{"compound": "rhombohedral Ta₂W₄Mo", "space_group": "R3̄m", "system": "+1.6% uniaxial strain along [0001]", "method": "rev-vdW-DF2", "volume [Å³/atom]": 16.5}
{"compound": "rhombohedral Mg₂Zn₃S₄Te", "space_group": "R3m", "method": "BLYP+D3", "volume [Å³/atom]": 23.0}
{"compound": "trigonal Ta₃TiN₂", "space_group": "P3m1", "method": "AM05", "volume [Å³/atom]": 12.9}
{"compound": "rhombohedral Sn₄CdSTe₄", "space_group": "R3m", "method": "PBE0", "volume [Å³/atom]": 29.6}
{"compound": "orthorhombic Ti₂Ru₅Ir", "space_group": "Amm2", "method": "HSE06", "volume [Å³/atom]": 13.8}
{"compound": "tetragonal PdCu₄", "space_group": "I4/m", "system": "+0.75% uniaxial strain along [001]", "method": "OFR2", "volume [Å³/atom]": 12.1, "measured": "unstrained PdCu4 (P42/m): volume 12.44 Å³/atom (diffraction)"}
{"compound": "V2Cr3", "space_group": "I4/mmm", "method": "HISS", "volume [Å³/atom]": 11.6}
{"compound": "monoclinic Cd₂SnSe₂Te", "space_group": "C2/m", "method": "PBEsol", "remark": "doubtful: it relaxed to a cell whose proportions differ from the given one's by over 8%", "volume [Å³/atom]": 25.2}
{"compound": "triclinic KAgCaSeS", "space_group": "P1̄", "method": "PBEsol", "volume [Å³/atom]": 29.3}
{"compound": "cubic Mg₄HfGeO₈", "space_group": "F4̄3m", "method": "revTPSS", "volume [Å³/atom]": 10.8}
{"compound": "tetragonal CHN", "method": "PET-OMAD-S+D3(BJ) (machine-learned potential)", "volume [Å³/atom]": 12.2}
{"compound": "hexagonal ZnTe", "space_group": "P6₃mc", "system": "-1.2% biaxial strain in the (10-10) plane", "method": "PBEsol", "volume [Å³/atom]": 27.5, "measured": "unstrained ZnTe (P63mc): volume 27.59 Å³/atom (diffraction)"}
{"compound": "rhombohedral CdGe₃I₈", "space_group": "R3̄m", "method": "r2SCAN+rVV10", "volume [Å³/atom]": 35.8}
{"compound": "trigonal Ca₂SCl₂", "space_group": "P3̄m1", "method": "PET-OMAD-S+D3(BJ) (machine-learned potential)", "volume [Å³/atom]": 23.8}
{"compound": "hexagonal Cu₃Zn", "space_group": "P6₃/mmc", "method": "SevenNet-l3i5 (machine-learned potential)", "volume [Å³/atom]": 12.3}
{"compound": "trigonal Sc₃HfSn₂N₂", "space_group": "P3m1", "method": "r2SCAN", "volume [Å³/atom]": 16.8}